DFT results

DFT (LDA) predicts that ordered W0.75Mo0.25SeTe (Pm, no. 6) ([100] axis strained uniaxially by -1.2%) (remark: doubtful) has an average electron effective mass of 0.48 m₀.
DFT (PBEsol) gives ordered Cd0.25Zn0.75O (Pm, no. 6) ([010] axis strained uniaxially by +2%) a largest Cd–ligand distance in the first coordination shell of 2.209 Å and a ⟨ε⊥⟩ of -0.735 %.
PBE+rVV10L gives MnNi2Zn (Pmmm, no. 47) (+3% shear, axes [010] and [100]) a density of electronic states g(E) within roughly 0.2 eV on either side of the Fermi level of 0.439 states/eV per atom, a Fermi velocity averaged over the Fermi surface of 4.507 10⁵ m/s, a near-EF spin polarization of 3.24 %, a max. atomic spin moment ms of 3.374 μ_B, a strain energy Es of 4.029 meV atom⁻¹ and a shear component of the stress tensor of 3.599 GPa.
PET-MAD-S 1.6 (machine-learned potential) predicts that ordered WS0.5Se1.5 (P3m1, no. 156) (remark: doubtful: it includes the strain energy of another functional's geometry) has an E_f of -0.67 eV/atom.
vdW-DF predicts that ScPb2BiO6 (Amm2) has an E_f of -1.67 eV/atom.
rigid-ion Morse (force field) gives periclase (magnesium oxide) (biaxially strained by +1.2% in the (001) plane) a volume of 9.7 Å3/atom. Experimentally, unstrained MgO (Fm-3m) has a volume of 9.33 Å³/atom (diffraction).
DFT (PBEsol) predicts that La3YO6 (Cm, no. 8) (biaxially strained by +1% in the (001) plane) has a largest Y–ligand distance in the first coordination shell of 2.786 Å and a strain along the (001) plane normal of -0.535 %.
DFT (PBE) gives LaCuMo2O6 (P4/mmm, no. 123) an E_f of -1.84 eV/atom.
DFT (PBEsol) gives Ba2NbPbO6 (P4/mmm, no. 123) a density of electronic states g(E) within roughly 0.2 eV on either side of the Fermi level of 0.083 states/eV per atom.
DFT (PBE) gives TaNbO5 (Pmc21) an average electron effective mass of 0.79 m₀.
WC predicts that Fe2GaO4 (Imma, no. 74) (remark: doubtful) has a density of electronic states g(E) within roughly 0.4 eV on either side of the Fermi level of 0.516 states/eV per atom and a near-EF spin polarization of 5.55 %.
MS2 gives In2O3 (C2/m) (remark: doubtful: it includes the strain energy of another functional's geometry) an E_f of -1.56 eV/atom. As measured, In2O3 (Ia-3) has a formation enthalpy of -930.9 kJ/mol (298 K).
SevenNet-l3i5+D3(BJ) (machine-learned potential) predicts that ordered W0.5Mo0.5SSe (P3m1, no. 156) (biaxially strained by -1.2% in the (0001) plane) (remark: without LO-TO splitting) has an ω_max(Γ) of 427 cm⁻¹.
PBEsol+D3 gives magnesium germanium arsenide (P3m1, no. 156) a volume of 24.5 Å3/atom.
r2SCAN+rVV10 predicts that ordered Hf1.5Ti0.5AlC (P-3m1, no. 164) (ordering with P-3m1 symmetry, 17% of pairs unlike) has a density of electronic states g(E) within roughly 0.4 eV on either side of the Fermi level of 0.309 states/eV per atom.
LDA (VWN) gives Sr2TiRuO6 (I4/m, no. 87) (biaxially strained by +1% in the (100) plane) a density of electronic states g(E) within roughly 0.2 eV on either side of the Fermi level of 0.577 states/eV per atom.
DFT (PBEsol) gives SmOs3Pb2 (P6/mmm, no. 191) (3 GPa) a volume of 20.0 Å3/atom.
PET-OMAD-S (machine-learned potential) gives chalcopyrite ZnGeSb2 (I-42d, no. 122) (remark: without LO-TO splitting) an ω_max(Γ) of 221 cm⁻¹.
DFT (PBEsol) gives NiZn4 (Im-3m, no. 229) (remark: doubtful) a density of electronic states g(E) within roughly 0.2 eV on either side of the Fermi level of 0.265 states/eV per atom.
DFT (LDA) predicts that zinc silicon arsenide (I-42d, no. 122) (at the lattice parameters of CdSiAs2) has a hole effective mass (harmonic mean over directions) of 0.062 m₀.
HSE06@PBE predicts that silver(III) oxide (Fdd2, no. 43) ([001] axis strained uniaxially by +0.8%) has a theoretical smallest direct gap of 1.870 eV.
SevenNet-0 (machine-learned potential) predicts that NiSi2 (Fm-3m) has a volume of 13.4 Å3/atom. Experimentally, it has a volume of 13.17 Å³/atom (diffraction).
PET-MAD-S 1.6+D3(BJ) (machine-learned potential) predicts that GeSSe (P3m1, no. 156) has a B0 of 40 GPa.
HSE06@PBE predicts that ordered Ga0.25Al0.75N (P3m1, no. 156) (under biaxial strain of -1.5% in the (0001) plane, other dimensions fixed) has a theoretical energy band gap of 4.89 eV. Experiment gives Ga0.25Al0.75N (alloy, P63mc) a band gap of 5.2 eV (film, doped, 295 K, photoluminescence).
DFT (PBE) predicts that ScZnInO4 (R3m) (+4.5% shear strain between [0001] and [1-100]) has a hole effective mass (harmonic mean over directions) of 1.086 m₀, a strain energy Es of 4.174 meV atom⁻¹ and a shear component of the stress tensor of 2.263 GPa.
DFT (PBE) predicts that simple cubic tin (remark: doubtful) has a volume of 29.3 Å3/atom. Experiment gives Sn (I41/amd) a volume of 27.05 Å³/atom (diffraction).
DFT (r2SCAN) gives GeBiSbSe4 (I-4m2, no. 119) a volume of 27.0 Å3/atom.
PW91 predicts that HgZnS2 (P3m1) (remark: without LO-TO splitting) has an ω_max(Γ) of 330 cm⁻¹.
GFN1-xTB (tight binding) predicts that CuPt-ordered InGaP2 (R3m) (+1% uniaxial strain along [0001]) has a lowest q = 0 optical phonon frequency ν_opt (minus sign if imaginary) of 55.19 cm⁻¹.
GFN1-xTB (tight binding) gives ordered Ga0.5Al0.5As (Pmc21, no. 26) a Hill-averaged shear modulus GH of 29.47 GPa and a Hill-averaged Young's modulus of 76.21 GPa.
HSE06@PBE gives willemite-II Si3N4 (I-43d) a theoretical energy band gap of 5.50 eV. In the lab, Si3N4 (amorphous) shows a band gap of 5.0 eV (stoichiometric).
PET-MAD-S 1.6 (machine-learned potential) gives PbMoSe4 (P3m1, no. 156) (remark: doubtful: it includes the strain energy of another functional's geometry) an E_f of -0.14 eV/atom.